Calculated properties

r2SCAN meta-GGA predicts that cubic NdCd in #221 has a net non-4f magnetic moment of 0.51 μB per formula unit, a magnetization excluding 4f moments of 0.11 T and a percentage spin polarisation at E_F without 4f moments of 35.
r2SCAN meta-GGA gives monoclinic Ti3MoB4 in #6 a mean Bader charge on titanium atoms of 1.40 e, a mean Bader charge on molybdenum atoms of 0.44 e and a mean Bader charge on boron atoms of -1.16 e.
r2SCAN meta-GGA predicts that cubic NiAlAs in #216 has an interband part of Im ε(ω) at a photon energy of 3 eV of 26 and an interband part of Im ε(ω) at a photon energy of 5 eV of 11.
r2SCAN meta-GGA gives rhombohedral Sc2NTe in #166 an interband ε_2 averaged over 800–2500 nm of 8.4.
r²SCAN+U+rVV10 predicts that CsTiBr4 in C2/c has a density-of-states mass of conduction electrons of 11 m₀, a conduction band effective density of states N_c at room temperature of 9.4e+20 per cm³, a gap to the next-higher conduction band in the same spin channel of 0.00 eV, an energy of the opposite-spin conduction band minimum above the CBM of 0.66 eV, an effective mass of holes of 5.6 m₀ and a hole density-of-states effective mass of 7.6 m₀.
r²SCAN+rVV10 shifted to the HSE06 gap predicts that orthorhombic KNaSe3 in #36 has a calculated absorption onset relative to the band gap of 0.19 eV, an absorption threshold for vertical transitions at α = 10 μm⁻¹ of 1.91 eV, a direct optical absorption coefficient α at λ = 589 nm of 16 per μm and a theoretical maximum power conversion efficiency of a 0.5 μm thick solar cell from direct absorption of 23.7 %.
r2SCAN meta-GGA predicts that Zr2Zn2C in R-3m has a density of electronic states at ε_F of 0.29 per eV per atom.
r²SCAN+U predicts that monoclinic K2Cu(SO4)2·6H2O in #14 has a V/N of 10 Å³/atom. In the lab, K2Cu(SO4)2·6H2O (P21/c) shows a volume of 10.56 Å³/atom (diffraction).
r²SCAN+U+rVV10 predicts that monoclinic Ba2CrCl6 in #14 has a distance to the convex hull of 1 meV per atom and a ρ of 3.60 g/cm³.
r2SCAN meta-GGA predicts that monoclinic Y3Sc7Ir4 in #12 has a distance between the nearest scandium and iridium atoms of 2.65 Å and a distance between the nearest yttrium and iridium atoms of 2.93 Å.
r2SCAN meta-GGA gives Ca3Pd3Pt in Cmcm a PDOS(E_F) of calcium 3d orbitals per eV per atom of Ca of 0.23, a PDOS(E_F) of palladium 4d orbitals per eV per atom of Pd of 0.24 and a PDOS(E_F) of platinum 5d orbitals per eV per atom of Pt of 0.39.
r²SCAN+rVV10 gives trigonal BaSc2P2 in #164 a heat of formation of -1.3 eV atom⁻¹.
r2SCAN meta-GGA predicts that Ti3NbGa in P21/m has a mean Bader basin volume V_Bader of Ti of 13.4 Å^3, a mean Bader basin volume V_Bader of Nb of 23.1 Å^3 and a mean Bader basin volume V_Bader of Ga of 21.1 Å^3.
r²SCAN+rVV10 predicts that Ca[B(OH)4]2 in P-1 has a m* of holes at 4° from the a-axis of 1.9 m₀ and a hole band mass in a direction inclined at 14° to [001] of 5.1 m₀.
r2SCAN meta-GGA gives cubic ScTiCuGa in #216 a number of electrons in occupied 4s states per Ga atom of 1.3, a band center ε_4s − E_F of occupied Ga states of -6.65 eV, a number of electrons in occupied 4p states per Ga atom of 2.9 and a band center ε_4p − E_F of occupied Ga states of -2.31 eV.
r2SCAN meta-GGA gives hexagonal La3Pt2ZnIn3 in #189 an EFG V_zz (La) of -7.92 ×10²¹ V/m², an EFG asymmetry parameter η at the La site of 0.35, a magnitude of the La quadrupole coupling constant of 39.4 MHz, a maximum lanthanum nuclear quadrupole resonance (NQR) frequency of 8.34 MHz, an EFG V_zz (Zn) of -1.56 ×10²¹ V/m² and an EFG asymmetry parameter η at the Zn site of 0.00.
r2SCAN meta-GGA predicts that RbNa2B6O10Cl in P212121 has an EFG V_zz (Rb) of -4.29 ×10²¹ V/m², an EFG asymmetry parameter η at the Rb site of 0.68, a magnitude of the Rb quadrupole coupling constant of 13.9 MHz, a maximum rubidium nuclear quadrupole resonance (NQR) frequency of 7.45 MHz, an EFG V_zz (Cl) of -1.16 ×10²¹ V/m² and an EFG asymmetry parameter η at the Cl site of 0.71.
r2SCAN meta-GGA gives monoclinic TiTa4Mo in #12 a magnitude of the Mo quadrupole coupling constant of 2.10 MHz and a maximum molybdenum nuclear quadrupole resonance (NQR) frequency of 0.627 MHz.
r2SCAN meta-GGA gives cubic TiIrCuGa in #216 a number of electrons in occupied 4s states per Ga atom of 1.2, a band center ε_4s − E_F of occupied Ga states of -7.71 eV, a number of electrons in occupied 4p states per Ga atom of 2.7 and a band center ε_4p − E_F of occupied Ga states of -3.92 eV.
r2SCAN meta-GGA gives orthorhombic cadmium selenate in #31 an EFG V_zz (Cd) of 7.52 ×10²¹ V/m², an EFG asymmetry parameter η at the Cd site of 0.26, an EFG V_zz (Se) of -3.18 ×10²¹ V/m² and an EFG asymmetry parameter η at the Se site of 0.11.
r2SCAN meta-GGA predicts that monoclinic La3Al4Ge2 in #12 has a number of electrons in occupied 5d states per La atom of 2.2, a band center ε_5d − E_F of occupied La states of -1.79 eV, a number of electrons in occupied 4f states per La atom of 0.1, a band center ε_4f − E_F of occupied La states of -1.69 eV, a number of electrons in occupied 3p states per Al atom of 2.1 and a band center ε_3p − E_F of occupied Al states of -2.56 eV.
r²SCAN+rVV10 gives monoclinic CrSbSe4 in #12 a maximum integrated spin magnetization within an atomic sphere of 2.81 μB.
HSE06 hybrid DFT predicts that triclinic ordered CaZr0.25Ti0.75GeO5 in #2 has a calculated band gap in the presence of spin-orbit coupling of 4.64 eV.
r2SCAN meta-GGA predicts that rhombohedral Y3Ir2 in #148 has a calculated band gap in the presence of spin-orbit coupling of 0.00 eV. Experimentally, Y3Ir2 (I4/mcm) has a band gap of 0 eV (a metal, no gap).